Simulation summary

| compound | space group | case | method | remark | result | expt. |
|---|---|---|---|---|---|---|
| potassium palladium oxide (K<sub>2</sub>PdO<sub>2</sub>) | Cmc2<sub>1</sub> | - | HSE06 | - | calculated largest energy gap near the Fermi level 3.299 eV; calculated HOMO-LUMO gap 3.299 eV | - |
| indium aluminum sulfide (InAlS<sub>3</sub>) | C2/m | neutral Al<sub>i</sub> center, 30-atom cell | M05 | doubtful: a hybrid seldom loses a moment, so this one has probably kept a false state from its start | calculated largest energy gap near the Fermi level 1.438 eV; calculated HOMO-LUMO gap 0.000 eV; net magnetic moment of the simulation cell (spin only) 0.000 μB; largest local magnetic moment (spin contribution) 0.000 μB | - |
| KBi<sub>2</sub>SbO<sub>6</sub> | R3 | - | r²SCAN+SOC | - | calculated largest energy gap near the Fermi level 2.566 eV; calculated HOMO-LUMO gap 2.566 eV | - |
| barium vanadium oxide (BaV<sub>3</sub>O<sub>8</sub>) | P2<sub>1</sub>/m | Cl<sub>O</sub> center (site 6 of 6), 3.12% Cl | HSE06 | - | calculated largest energy gap near the Fermi level 2.458 eV; calculated HOMO-LUMO gap 2.458 eV; net magnetic moment of the simulation cell (spin only) 5 μB; largest local magnetic moment (spin contribution) 0.774 μB | - |
| Al8PAs5Sb2 | Pm | - | HSE06 | - | calculated largest energy gap near the Fermi level 1.462 eV; calculated HOMO-LUMO gap 1.462 eV | - |
| ordered CaSe<sub>0.8</sub>Te<sub>0.2</sub> | I4/m | - | HSE06 | - | calculated largest energy gap near the Fermi level 2.814 eV; calculated HOMO-LUMO gap 2.814 eV | - |
| VTe<sub>2</sub>H | R3m | - | TM | - | calculated largest energy gap near the Fermi level 0.724 eV; calculated HOMO-LUMO gap 0.724 eV | - |
| InAsS<sub>3</sub> | Pnma | Si<sub>As</sub> center, 1 in 8 | HSE06+D3(BJ) | doubtful: the cells may be in different spin or electronic states, so their differences needn't come from the stated change | calculated largest energy gap near the Fermi level 0.789 eV; net magnetic moment of the simulation cell (spin only) 0.000 μB; largest local magnetic moment (spin contribution) 0.082 μB | - |
| cesium copper zinc selenide (CsCuZnSe<sub>2</sub>) | Cmme | neutral Se<sub>Cu</sub> center, 30-atom cell | r²SCANh | doubtful: a hybrid seldom loses a moment, so this one has probably kept a false state from its start | calculated largest energy gap near the Fermi level 2.477 eV; calculated HOMO-LUMO gap 0.000 eV; net magnetic moment of the simulation cell (spin only) 0.000 μB; largest local magnetic moment (spin contribution) 0.000 μB | - |
| yttrium scandium indium nitride (YSc<sub>3</sub>In<sub>2</sub>N<sub>6</sub>) | P2/m | - | HSE06 | - | calculated largest energy gap near the Fermi level 1.925 eV; calculated HOMO-LUMO gap 1.925 eV | - |
| PbSe2 | I4/mcm | Zr substituting for Pb, 1 in 8 | HSE06 | - | calculated largest energy gap near the Fermi level 0.536 eV; calculated HOMO-LUMO gap 0.000 eV | - |
| gadolinium bismuth oxide (Gd<sub>3</sub>BiO<sub>7</sub>) | Cmcm | - | DD-RSH-CAM | - | calculated largest energy gap near the Fermi level 3.306 eV; calculated HOMO-LUMO gap 3.306 eV; largest local magnetic moment (spin contribution) 6.999 μB | - |
| zinc orthotitanate | P4<sub>3</sub>22 | As<sub>Zn</sub> center (6-fold site), 1 in 8 | r²SCAN | - | calculated largest energy gap near the Fermi level 1.248 eV; calculated HOMO-LUMO gap 0.376 eV | undoped Zn2TiO4 (cubic inverse spinel, Fd-3m): optical gap 3.44 eV (direct Tauc plot, phase assigned within multiphase powder, diffuse reflectance Tauc plot) |
| BaCoSO | P2<sub>1</sub>/m | - | r²SCAN0 | - | calculated largest energy gap near the Fermi level 4.228 eV; calculated HOMO-LUMO gap 4.228 eV; largest local magnetic moment (spin contribution) 2.538 μB | BaCoSO (Cmcm): band gap 1.3 eV (single crystal, 295 K, optical conductivity from reflectance); BaCoSO (orthorhombic, BaZnSO type, Cmcm): ordered moment 2.75 μB (for Co, neutron powder diffraction) |
| HgAsP | R3m | Se<sub>P</sub> center, 1 in 16 | HSE06 | - | calculated largest energy gap near the Fermi level 0.259 eV | - |
| POF | P2<sub>1</sub> | neutral V<sub>O</sub> center, 36-atom cell | r²SCAN+D3(BJ) | - | calculated largest energy gap near the Fermi level 3.225 eV; calculated HOMO-LUMO gap 3.225 eV | - |
| MgZn4O5 | R3m | N substituting for O (site 4 of 5), 6.67% N | LDA | doubtful: the moment doesn't fit the electron count, so bands are partly filled on this k-mesh | calculated largest energy gap near the Fermi level 0.910 eV; calculated HOMO-LUMO gap 0.000 eV | Zn0.8Mg0.2O (alloy, wurtzite, P63mc): optical gap 3.75 eV (film, 300 K, nominal composition, Mg fraction 0.1725 by EDX, Tauc plot of absorption) |
| K2YScTe4 | P2/m | I substituting for Te (next to 3 K, 1 Sc and 2 Y), 1 in 16 | LAK | - | calculated largest energy gap near the Fermi level 1.574 eV; calculated HOMO-LUMO gap 0.000 eV | - |
| ThNAt | P4/nmm | Ge<sub>N</sub> center, 1 in 8 | r²SCAN+rVV10 | - | calculated largest energy gap near the Fermi level 1.270 eV; calculated HOMO-LUMO gap 0.000 eV | - |
| CrN2 | P63/mmc | - | TASK | - | calculated largest energy gap near the Fermi level 0.797 eV; calculated HOMO-LUMO gap 0.797 eV | - |
| ordered Ga<sub>0.75</sub>Al<sub>0.25</sub>Se<sub>0.5</sub>S<sub>0.5</sub> | P3m1 | neutral V<sub>Al</sub> center, 32-atom cell | LDA | doubtful: the moment doesn't fit the electron count, so bands are partly filled on this k-mesh | calculated largest energy gap near the Fermi level 0.775 eV; calculated HOMO-LUMO gap 0.000 eV | - |
| BaSnNb2O8 | P-1 | neutral O vacancy (site 1 of 3), 36-atom cell | PBEsol | - | calculated largest energy gap near the Fermi level 2.712 eV; calculated HOMO-LUMO gap 2.712 eV | - |
| CuPN<sub>2</sub> | I-42d | Ru<sub>Cu</sub> center, 6.25% Ru | HSE06 | doubtful | calculated largest energy gap near the Fermi level 1.401 eV | - |
| wurtzstannite Cu<sub>2</sub>HgGeS<sub>4</sub> | - | - | B1WC | - | calculated largest energy gap near the Fermi level 1.130 eV; calculated HOMO-LUMO gap 1.130 eV | band gap 1.6 eV (high-temperature orthorhombic) |